Formula	Symmetry	Method	Result	lab value
RuO2	Pa-3	vdW-DF3-opt2	calculated VBM–CBM gap 0.00 eV	RuO2 (P42/mnm): band gap = 0 eV (a metal, no gap)
S2 Zn1	Pa-3	rev-vdW-DF2	length of lattice vector a 5.956 Å	a = 5.954 Å (pyrite, synthesized under high pressure)
Ag1 Cs2 S4 V1	Fddd	MS2	formation energy per atom -1.06 eV per atom	-
Ba1 O5 Y2 Zn1	Pnma	r²SCAN0	atomic volume 13.7 Å3/atom	volume = 13.81 Å³/atom (diffraction)